Calculated properties

At the DFT-LDA level, orthorhombic BaGe in Cmcm shows a lattice parameter along the a axis of 4.939 Å, a unit-cell parameter b of 11.80 Å, a c-axis lattice parameter of 4.175 Å, a mass density of 5.732 g/cm3, a mean nearest-neighbour distance of 2.967 Å and a shortest distance between barium and a neighbouring atom of 3.352 Å. Measurements on it find a = 5.057, b = 11.942, c = 4.299 Å (diffraction, on the paper's own axes). At the GGA-PBEsol level, monoclinic Rb2GeSe3 in C2/m (+3% biaxial strain parallel to (001)) shows a lattice parameter along the a axis of 14.35 Å, a unit-cell parameter b of 7.296 Å, a c-axis lattice parameter of 10.03 Å, a mass density of 3.764 g/cm3, a mean nearest-neighbour distance of 2.701 Å and a minimum first-shell distance around Ge of 2.309 Å. As measured, Rb2GeSe3 (C2/m) has a = 13.885, b = 7.133, c = 9.984 Å (X-ray diffraction, on the paper's own axes). At the GGA-PBEsol level, SiGe in R3m shows a lattice parameter along the a axis of 3.921 Å, a c-axis lattice parameter of 38.41 Å, a mass density of 3.925 g/cm3 and a mean nearest-neighbour distance of 2.388 Å. According to GGA-PBE, wurtzite ZnS (+1.5% strain applied along the [1-100] axis) has a lattice parameter along the a axis of 3.884 Å, a c-axis lattice parameter of 6.290 Å, a mass density of 3.978 g/cm3, a mean nearest-neighbour distance of 2.361 Å, a minimum first-shell distance around Zn of 2.361 Å and a distance from zinc to the furthest atom in its first coordination sphere of 2.370 Å. Experimentally, unstrained ZnS (wurtzite 2H, P63mc) has a density of 4.09 g/cm³ (X-ray density). Experimentally, unstrained ZnS (wurtzite, P63mc) has a = 3.81, c = 6.23 Å. According to GGA-PBE, trigonal ScCu2InO4 in P-3m1 (-1% strain applied along the [1-100] axis) has a lattice parameter along the a axis of 3.279 Å, a c-axis lattice parameter of 11.61 Å, a mass density of 5.355 g/cm3, a mean nearest-neighbour distance of 1.925 Å, a minimum first-shell distance around Sc of 2.140 Å and a distance from scandium to the furthest atom in its first coordination sphere of 2.152 Å. According to rev-vdW-DF2, tetragonal BiFeO3 (+3% biaxial strain parallel to (001)) has a lattice parameter along the a axis of 3.826 Å, a c-axis lattice parameter of 4.539 Å, a mass density of 7.817 g/cm3, a mean nearest-neighbour distance of 2.005 Å, a minimum first-shell distance around Fe of 1.845 Å and a distance from iron to the furthest atom in its first coordination sphere of 1.996 Å. In the lab, unstrained BiFeO3 (R3c) shows a density of 8.4 g/cm³. According to GGA-PBE, monoclinic Ba2HgZnO4 in P2 (+4.5% biaxial strain parallel to (100)) has a lattice parameter along the a axis of 6.931 Å, a unit-cell parameter b of 6.309 Å, a c-axis lattice parameter of 10.95 Å, a mass density of 6.293 g/cm3, a mean nearest-neighbour distance of 2.184 Å and a minimum first-shell distance around Ba of 2.626 Å. At the PBE+D3(BJ) level, monoclinic ordered MoS1.25Se0.75 in Pm (-0.8% biaxial strain parallel to (001)) shows a lattice parameter along the a axis of 5.485 Å, a unit-cell parameter b of 3.171 Å, a c-axis lattice parameter of 12.40 Å, a mass density of 6.014 g/cm3, a mean nearest-neighbour distance of 2.423 Å and a minimum first-shell distance around Se of 2.514 Å. According to GGA-PBE, hexagonal Cs2Zn3N2Se in P6/mmm (under 4.5 GPa) has a lattice parameter along the a axis of 6.194 Å, a c-axis lattice parameter of 6.351 Å, a mass density of 4.478 g/cm3, a mean nearest-neighbour distance of 2.358 Å, a minimum first-shell distance around N of 1.788 Å and a distance from nitrogen to the furthest atom in its first coordination sphere of 1.788 Å. According to GGA-PBE, tetragonal Zn3P2 (-1.6% biaxial strain parallel to (001)) has a lattice parameter along the a axis of 7.995 Å, a c-axis lattice parameter of 11.61 Å, a mass density of 4.622 g/cm3, a mean nearest-neighbour distance of 2.358 Å, a minimum first-shell distance around Zn of 2.329 Å and a distance from zinc to the furthest atom in its first coordination sphere of 2.604 Å. Measurements on unstrained Zn3P2 (tetragonal D5_9 type, P42/nmc) find a density of 4.55 g/cm³. Measurements on unstrained Zn3P2 (tetragonal, P42/nmc) find a = 8.113, c = 11.473 Å. According to rev-vdW-DF2, trigonal GeSSe in P3m1 has a lattice parameter along the a axis of 3.528 Å, a c-axis lattice parameter of 5.946 Å, a mass density of 4.757 g/cm3 and a mean nearest-neighbour distance of 2.495 Å. Experimentally, GeSSe (α) has a density of 4 g/cm³. At the GGA-PBE level, orthorhombic Ti2NbN3 in Immm (+2% biaxial strain parallel to (100)) shows a lattice parameter along the a axis of 2.998 Å, a unit-cell parameter b of 4.399 Å, a c-axis lattice parameter of 9.353 Å, a mass density of 6.210 g/cm3, a mean nearest-neighbour distance of 2.141 Å and a minimum first-shell distance around N of 2.125 Å. According to rev-vdW-DF2, trigonal VSnPtSe6 in P3m1 (+1% strain applied along the [11-20] axis) has a lattice parameter along the a axis of 3.718 Å, a c-axis lattice parameter of 16.86 Å, a mass density of 6.852 g/cm3, a mean nearest-neighbour distance of 2.594 Å, a minimum first-shell distance around V of 2.550 Å and a distance from vanadium to the furthest atom in its first coordination sphere of 2.580 Å. According to GGA-PBE, orthorhombic ordered Zr0.25Ti0.75O2 in C222 (+0.8% biaxial strain parallel to (010)) has a lattice parameter along the a axis of 5.487 Å, a unit-cell parameter b of 9.906 Å, a c-axis lattice parameter of 5.495 Å, a mass density of 4.034 g/cm3, a mean nearest-neighbour distance of 1.965 Å and a minimum first-shell distance around O of 1.934 Å. According to GGA-PBEsol, tetragonal Ag3Au5 in I4/mmm (+1% biaxial strain parallel to (110)) has a lattice parameter along the a axis of 5.712 Å, a c-axis lattice parameter of 8.280 Å, a mass density of 16.09 g/cm3, a mean nearest-neighbour distance of 2.856 Å, a minimum first-shell distance around Au of 2.856 Å and a distance from gold to the furthest atom in its first coordination sphere of 2.910 Å. At the GGA-PBE level, orthorhombic Dy3Co2Si3 in Cmcm shows a lattice parameter along the a axis of 4.100 Å, a unit-cell parameter b of 10.40 Å and a c-axis lattice parameter of 13.61 Å. According to GGA-PBE, monoclinic PdNi7Ge7Si in Pm (-0.8% biaxial strain parallel to (001)) has a lattice parameter along the a axis of 5.340 Å, a unit-cell parameter b of 3.480 Å, a c-axis lattice parameter of 11.90 Å, a mass density of 7.914 g/cm3, a mean nearest-neighbour distance of 2.359 Å and a minimum first-shell distance around Ni of 2.285 Å. According to GGA-PBEsol, Mn2IrPd in C2/m (-1% biaxial strain in the (001) plane) has a lattice parameter along the a axis of 8.503 Å, a unit-cell parameter b of 2.733 Å, a c-axis lattice parameter of 4.637 Å, a mass density of 12.80 g/cm3, a mean nearest-neighbour distance of 2.589 Å and a minimum first-shell distance around Ir of 2.584 Å. According to GGA-PBEsol, a nanosheet of ordered W0.5Mo0.5O3 has a lattice parameter along the a axis of 3.735 Å, a unit-cell parameter b of 3.758 Å, a mean nearest-neighbour distance of 1.801 Å and a thickness excluding van der Waals radii of 6.350 Å. According to GGA-PBE, rhombohedral SrSnHfZrO6 in R3m (-1% biaxial strain parallel to (0001)) has a lattice parameter along the a axis of 5.832 Å, a c-axis lattice parameter of 14.77 Å, a mass density of 6.553 g/cm3, a mean nearest-neighbour distance of 2.122 Å, a minimum first-shell distance around Hf of 1.998 Å and a distance from hafnium to the furthest atom in its first coordination sphere of 2.190 Å. At the GGA-PBEsol level, Si6C5Ge in Cm (-1.6% uniaxial strain along [001]) shows a lattice parameter along the a axis of 14.25 Å, a unit-cell parameter b of 3.125 Å, a c-axis lattice parameter of 6.386 Å, a mass density of 3.608 g/cm3, a mean nearest-neighbour distance of 1.919 Å and a minimum first-shell distance around C of 1.867 Å. According to GGA-PBEsol, YGa2AlN4 in Pm (-0.8% biaxial strain in the (001) plane) has a lattice parameter along the a axis of 5.157 Å, a unit-cell parameter b of 3.279 Å, a c-axis lattice parameter of 5.897 Å, a mass density of 5.185 g/cm3, a mean nearest-neighbour distance of 1.937 Å and a minimum first-shell distance around Y of 2.134 Å. According to GGA-PBE, MgZr2TiBi2 in Immm (+2% biaxial strain in the (001) plane) has a lattice parameter along the a axis of 4.253 Å, a unit-cell parameter b of 4.535 Å, a c-axis lattice parameter of 14.73 Å, a mass density of 7.864 g/cm3, a mean nearest-neighbour distance of 3.011 Å and a minimum first-shell distance around Ti of 3.091 Å. At the GGA-PBEsol level, trigonal Cu2CdSnO4 in P-3m1 (+1.5% biaxial strain parallel to (0001)) shows a lattice parameter along the a axis of 3.463 Å, a c-axis lattice parameter of 11.36 Å, a mass density of 5.944 g/cm3, a mean nearest-neighbour distance of 1.900 Å, a minimum first-shell distance around O of 1.751 Å and a distance from oxygen to the furthest atom in its first coordination sphere of 1.843 Å. At the GGA-PBEsol level, tetragonal ScHF2 in P4/mmm shows a lattice parameter along the a axis of 4.002 Å, a c-axis lattice parameter of 3.890 Å, a mass density of 2.238 g/cm3 and a mean nearest-neighbour distance of 1.973 Å. At the GGA-PBEsol level, trigonal RuCo in P3m1 (+2% biaxial strain parallel to (0001)) shows a lattice parameter along the a axis of 2.667 Å, a c-axis lattice parameter of 15.93 Å, a mass density of 10.84 g/cm3, a mean nearest-neighbour distance of 2.495 Å, a minimum first-shell distance around Co of 2.422 Å and a distance from cobalt to the furthest atom in its first coordination sphere of 2.667 Å. At the GGA-PBE level, orthorhombic CoAgGe2 in Pmn21 shows a lattice parameter along the a axis of 2.975 Å, a unit-cell parameter b of 6.704 Å, a c-axis lattice parameter of 6.734 Å, a mass density of 7.717 g/cm3 and a mean nearest-neighbour distance of 2.449 Å. According to GGA-PBE, 21R-SiC (-0.75% strain applied along the [0001] axis) has a lattice parameter along the a axis of 3.097 Å, a c-axis lattice parameter of 52.74 Å, a mass density of 3.191 g/cm3, a mean nearest-neighbour distance of 1.889 Å, a minimum first-shell distance around C of 1.888 Å and a distance from carbon to the furthest atom in its first coordination sphere of 1.895 Å. Experiment gives unstrained SiC (21R, R3m) a = 3.073, c = 52.78 Å (300 K). Experiment gives unstrained SiC (phase not stated) a density of 3.22 g/cm³ (true density). At the GGA-PBE level, monoclinic CdMnO2 in C2/m (-0.8% strain applied along the [100] axis) shows a lattice parameter along the a axis of 5.615 Å, a unit-cell parameter b of 3.238 Å, a c-axis lattice parameter of 5.760 Å, a mass density of 6.722 g/cm3, a mean nearest-neighbour distance of 2.246 Å and a minimum first-shell distance around Cd of 2.392 Å. According to GGA-PBEsol, BaTiO3 in Amm2 has a lattice parameter along the a axis of 3.961 Å, a unit-cell parameter b of 5.684 Å, a c-axis lattice parameter of 5.707 Å, a mass density of 6.028 g/cm3, a mean nearest-neighbour distance of 2.071 Å and a minimum first-shell distance around O of 1.866 Å. Experimentally, it has a = 3.99, b = 5.669, c = 5.682 Å (diffraction, on the paper's own axes). Experimentally, BaTiO3 (perovskite, P4mm) has a density of 6.02 g/cm³. At the GGA-PBE level, monoclinic ZrWGa6 in C2/m (-2% biaxial strain parallel to (010)) shows a lattice parameter along the a axis of 9.450 Å, a unit-cell parameter b of 3.935 Å, a c-axis lattice parameter of 7.528 Å, a mass density of 8.954 g/cm3, a mean nearest-neighbour distance of 2.704 Å and a minimum first-shell distance around W of 2.673 Å. At the GGA-PBEsol level, orthorhombic Ir3Co5 in Fmm2 (-3.6% biaxial strain parallel to (100)) shows a lattice parameter along the a axis of 5.365 Å, a unit-cell parameter b of 7.999 Å, a c-axis lattice parameter of 8.534 Å, a mass density of 15.80 g/cm3, a mean nearest-neighbour distance of 2.456 Å and a minimum first-shell distance around Ir of 2.446 Å.